With GGA-PBEsol, we obtain for Na₃H₂At in I4/mmm, #139 (under biaxial strain of +2% in the (001) plane) a calculated smallest valence-to-conduction band gap at the same k-point of 3.312 eV.
With r²SCAN, we obtain for In2Ga2AsSbP2 in Pm (at 1 GPa) a calculated smallest valence-to-conduction band gap at the same k-point of 0.398 eV.
With GGA-PBEsol, we obtain for sulvanite-type VCu₃Te₄ a calculated smallest valence-to-conduction band gap at the same k-point of 0.893 eV.
Calculations on the lithium niobium oxide LiNb₃O₈ in Cm, #8 (pressurized to 8 GPa) with v2-sregTM yield a calculated smallest valence-to-conduction band gap at the same k-point of 2.723 eV. Measurements on LiNb3O8 (P21/c) at ambient pressure find a band gap of 3.76 eV (powder, diffuse reflectance).
With GGA-PBEsol, we obtain for the calcium fluoride CaF₂ in Fm3̄m, #225 (+2% strain along the [110] axis, no transverse cell relaxation) a calculated smallest valence-to-conduction band gap at the same k-point of 7.342 eV. In experiments on unstrained CaF2 (Fm-3m), the smallest direct gap is 12.1 eV (far-UV reflectance).
With HSE, we obtain for zinc-blende CdSe in F-43m (+2% biaxial strain in the (110) plane) a calculated smallest valence-to-conduction band gap at the same k-point of 1.333 eV, an E(ε) − E(0) of 5.507 meV/atom and an average in-plane stress (σ_xx + σ_yy)/2 (tensile > 0) of 1.599 GPa. Experiment gives unstrained CdSe (zincblende, F-43m) a band gap of 1.7 eV (300 K).
With rMGGAC, we obtain for In2AlN3 in P3m1 (-3% biaxial strain in the (0001) plane, other dimensions held) a calculated smallest valence-to-conduction band gap at the same k-point of 0.919 eV.
Calculations on Bi4Se3O4 in Amm2 (-2.4% biaxial strain in the (010) plane) with HSE yield a calculated smallest valence-to-conduction band gap at the same k-point of 1.797 eV, an E(ε) − E(0) of 8.848 meV/atom and an average in-plane stress (σ_xx + σ_yy)/2 (tensile > 0) of -3.091 GPa.
Calculations on ordered In₀.₇₅Ga₀.₂₅N in P3m1, #156 with HLE17 yield a calculated smallest valence-to-conduction band gap at the same k-point of 0.448 eV.
With HSE06+D3(BJ), we obtain for HfSSe in P3m1 (-0.8% biaxial strain in the (0001) plane) a calculated smallest valence-to-conduction band gap at the same k-point of 1.721 eV, an E(ε) − E(0) of 1.649 meV/atom and an average in-plane stress (σ_xx + σ_yy)/2 (tensile > 0) of -1.411 GPa.
With GW (G0W0@r²SCAN), we obtain for Si₂CN₄ in Aea2, #41 a calculated smallest valence-to-conduction band gap at the same k-point of 6.858 eV.
Calculations on CaH4O2BrCl in Cm (on the lattice of SrH4O2BrCl) with HSE yield a calculated smallest valence-to-conduction band gap at the same k-point of 5.960 eV.